## Ti3Se2 (space group I4/mmm), on the lattice of Hf3Se2
r2SCAN+rVV10 results
remark: without LO-TO splitting
top zone-centre optical mode: 336 cm-1

## TaPtSi (space group Pnma)
PET-OMAD-S (machine-learned potential) results
remark: without LO-TO splitting
top zone-centre optical mode: 409 cm-1

## In3AlPAs3 (space group Pmm2), at 2 GPa
r²SCAN results
remark: without LO-TO splitting
top zone-centre optical mode: 395 cm-1

## NiSiO$_3$ (nickel metasilicate) (space group R$\bar{3}$), under uniaxial strain of -2.25% in the [0001] direction, other dimensions fixed
HSE results
remark: without LO-TO splitting
top zone-centre optical mode: 825 cm-1

## V$_3$W$_2$ (space group I4/mmm)
r²SCAN results
remark: without LO-TO splitting
top zone-centre optical mode: 301 cm-1

## half-Heusler TiIrAs
PET-OMAD-S (machine-learned potential) results
remark: without LO-TO splitting
top zone-centre optical mode: 251 cm-1

## K$_2$Cd$_2$OSe$_2$ (space group C2/m), -3% (010) biaxial strain
SevenNet-0 (machine-learned potential) results
remark: without LO-TO splitting
top zone-centre optical mode: 505 cm-1

## Mo$_2$Co (space group I4/mcm)
HSE results
remark: without LO-TO splitting
top zone-centre optical mode: 364 cm-1

## TiRuNi$_2$ (space group P4/mmm)
MACE-MPA-0 (machine-learned potential) results
remark: without LO-TO splitting
top zone-centre optical mode: 236 cm-1

## VNO (space group P2$_1$/c)
GGA-PBEsol results
remark: without LO-TO splitting
top zone-centre optical mode: 786 cm-1

## Zr$_2$Mg (space group I4/mmm), fixed Zr$_2$Cd cell
PET-OMAD-S (machine-learned potential) results
remark: without LO-TO splitting
top zone-centre optical mode: 254 cm-1

## MgCdSTe (space group P3m1)
PET-OMat-S+D3(BJ) (machine-learned potential) results
remark: without LO-TO splitting
top zone-centre optical mode: 352 cm-1

## In$_4$N$_2$PAs (space group I$\bar{4}$), +1.5% (001) biaxial strain
GGA-PBEsol results
remark: without LO-TO splitting
top zone-centre optical mode: 491 cm-1

## K$_2$SiGeH$_6$ (space group Pm)
GGA-PBEsol results
remark: without LO-TO splitting
top zone-centre optical mode: 1848 cm-1

## Sr$_2$LuFeO$_6$ (space group Fm$\bar{3}$m)
r²SCAN results
remark: not the ground state; without LO-TO splitting
top zone-centre optical mode: 776 cm-1

## LiBiF$_4$ (space group I4$_1$/amd)
r²SCAN results
remark: without LO-TO splitting
top zone-centre optical mode: 455 cm-1

## Cd$_5$S$_2$Se$_3$ (space group R3m)
Stillinger-Weber (force field) results
remark: without LO-TO splitting
top zone-centre optical mode: 367 cm-1

## PtAg3 (space group Pm-3m)
HISS results
remark: without LO-TO splitting
top zone-centre optical mode: 174 cm-1

## Li$_5$Pd (space group P$\bar{6}$2m)
GGA-PBEsol results
remark: without LO-TO splitting
top zone-centre optical mode: 429 cm-1

## Sn2F3Cl (space group Cmcm)
GGA-PBEsol results
remark: without LO-TO splitting
top zone-centre optical mode: 424 cm-1

## BiSbAlS$_4$Br (space group Cm)
HSE06+D3(BJ) results
remark: without LO-TO splitting
top zone-centre optical mode: 378 cm-1

## Hf2CrIn (space group P4/mmm)
rev-vdW-DF2 results
remark: without LO-TO splitting
top zone-centre optical mode: 205 cm-1

## Cd$_5$S$_3$Te$_2$ (space group Imm2)
Stillinger-Weber (force field) results
remark: without LO-TO splitting
top zone-centre optical mode: 365 cm-1

## Pt$_7$Zn (space group Fm$\bar{3}$m)
HISS results
remark: without LO-TO splitting
top zone-centre optical mode: 213 cm-1

## In$_4$GaP$_2$Sb$_3$ (space group R3m), +2.4% (0001) biaxial strain
r²SCAN results
remark: without LO-TO splitting
top zone-centre optical mode: 304 cm-1

## Ba2CaZn3O3S3 (space group R3), -3% biaxial strain in the (0001) plane
r²SCAN results
remark: without LO-TO splitting
top zone-centre optical mode: 554 cm-1

## TiAg$_3$ (space group P6$_3$/mmc), +1% (0001) biaxial strain
EAM (force field) results
remark: without LO-TO splitting
top zone-centre optical mode: 214 cm-1

## MgSnSeO$_6$ (space group P312)
GGA-PBEsol results
remark: without LO-TO splitting
top zone-centre optical mode: 651 cm-1

## InGa$_2$BP$_4$ (space group Pm)
GGA-PBEsol results
remark: without LO-TO splitting
top zone-centre optical mode: 626 cm-1

## Ga3BP4 (space group R3m)
GFN1-xTB (tight binding) results
remark: without LO-TO splitting
top zone-centre optical mode: 647 cm-1

## Ba2ZnWO6 (space group Fm-3m)
r²SCAN results
remark: without LO-TO splitting
top zone-centre optical mode: 813 cm-1
experiment: highest zone-centre phonon 822 cm⁻¹ (powder, Raman)

## Pb2Sn2S3Se (space group R-3m)
PET-OMAD-S (machine-learned potential) results
remark: without LO-TO splitting
top zone-centre optical mode: 217 cm-1